LaPt2ZnSi2 in #164 by WC -> D(E) averaged from about 0.2 eV below to about 0.2 eV above EF 0.462 states/eV per atom
ordered RbCl0.25Br0.75 in #221 by DFT (r2SCAN) -> E_f -2.11 eV atom⁻¹
ordered Cd0.8Zn0.2Se0.2Te0.8 in #119 by HISS -> calculated energy gap 1.85 eV
CdGa2O4 in Imma by hybrid DFT (HSE06) -> maximum phonon frequency at Γ (simulation cell) 697.0 cm⁻¹
CsKCd2SPo2 in #8 by DFT (LDA) -> transverse acoustic velocity vT in polycrystalline form 1.161 km s⁻¹, elastic Debye temperature θD 119.0 K
AlSc2Zr in #123, in the MgSc2Zr lattice by DFT (r2SCAN) -> calculated energy gap 0.00 eV
Cd2AgZn in P4mm, on the lattice of Au2AgZn by vdW-DF2 (remark: doubtful) -> average Fermi velocity 10.85 10⁵ m/s
Zn2Al7 in #162 by hybrid DFT (HSE06) (remark: doubtful) -> D(E) averaged from about 0.2 eV below to about 0.2 eV above EF 0.308 states/eV per atom
HgPb3Se3Te in #160, pressure: 4 GPa by DFT (PBEsol) -> lowest zone-center optical phonon frequency (negative if imaginary) 26.32 cm⁻¹
silicon carbide in #156, +1.5% biaxial strain parallel to (11-20) by HSEsol (remark: without LO-TO splitting) -> highest optical phonon frequency at Γ 934 cm⁻¹ [lab value: unstrained SiC (3-layer polytype, F-43m): highest zone-centre phonon 795 cm⁻¹ (Raman)]
CsYIn2I4Br2 in #1, ε_[001] = +1%, uniaxial by hybrid DFT (HSE06) -> calculated energy gap 2.98 eV
Y2CuTe in #160 by PET-OMat-S (machine-learned potential) (remark: without LO-TO splitting) -> highest optical phonon frequency at Γ 170 cm⁻¹
MnNiAl2 in #65 by DFT (LDA) -> D(E) averaged from about 0.4 eV below to about 0.4 eV above EF 0.525 states/eV per atom, spin polarisation near the Fermi level -27.25 %, highest spin moment of any atom 1.988 μB
MnCo2Sn in #123 by SCAN+rVV10 -> magnetic moment 1.32 μ_B/atom [lab value: MnCo2Sn (Fm-3m): saturation moment per atom 1.258 μB (5 K, SQUID magnetometry)]
Ta3Cu2 in #139 by DFT (r2SCAN) -> D(E) averaged from about 0.2 eV below to about 0.2 eV above EF 0.532 states/eV per atom
RhPtGe in #216 by DFT (LDA) -> average volume per atom 15.5 Å³/atom
ordered Cd0.6Hg0.4S in #160, ε_[0001] = -2%, uniaxial by r2SCAN+D3(BJ) -> energy relative to the unstrained structure 1.953 meV atom⁻¹, σ (uniaxial, tension positive) -1.214 GPa
ordered CdSiP0.5Sb0.5As in #5, ε_[010] = -1%, uniaxial by DFT (r2SCAN) (remark: without LO-TO splitting) -> highest optical phonon frequency at Γ 447 cm⁻¹
C16 Zr2Ni in #140 by hybrid DFT (HSE06) -> average volume per atom 18.3 Å³/atom [lab value: volume 18.32 Å³/atom (diffraction)]
Ca2HgGe in #225 by DFT (LDA) (remark: without LO-TO splitting) -> highest optical phonon frequency at Γ 191 cm⁻¹
La2FeAlO6 in #87 by hybrid DFT (HSE06) (remark: not the ground state; doubtful: two programs disagree under PBEsol) -> magnetic moment 0.50 μ_B/atom
Li4Pd4Ge in #139 by WC -> D(E) averaged from about 0.2 eV below to about 0.2 eV above EF 0.451 states/eV per atom
LiIrNiGa in #44 by DFT (PBEsol) -> D(E) averaged from about 0.4 eV below to about 0.4 eV above EF 0.378 states/eV per atom, maximum phonon frequency at Γ (simulation cell) 480.9 cm⁻¹
VRhZn in #129, -1% biaxial strain parallel to (001) by DFT (r2SCAN) -> lowest zone-center optical phonon frequency (negative if imaginary) 99.64 cm⁻¹